Computed values

| formula | symmetry | case | experiment | functional | mean atomic volume [Å3/atom] |
|---|---|---|---|---|---|
| La4PSe3 | No. 139 | (001) biaxial strain, ε = +2.25% | - | DFT (PBEsol) | 28.2 |
| NiNb5 | No. 65 | +1% uniaxial deformation along [001] | unstrained NiNb5 (Fd-3m): volume = 16.44 Å³/atom (diffraction) | r2SCAN meta-GGA | 16.8 |
| AlGa4N2Sb3 | No. 160 | - | - | DFT (PBEsol) | 20.8 |
| Cu10PtNi5 | No. 65 | - | - | DFT (PBEsol) | 11.3 |
| Zn2AgCu3Si2Te8 | No. 5 | (010) biaxial strain, ε = +0.5% | - | r2SCAN meta-GGA | 27.5 |
| C14H8S6 | No. 14 | - | volume = 13.42 Å³/atom (298 K, diffraction) | r2SCAN+D4 | 12.9 |
| Ag2GeSSe2 | No. 36 | - | - | BEEF-vdW | 26.0 |
| CdNa2SiSe4 | No. 121 | - | - | HSE06 hybrid DFT | 28.1 |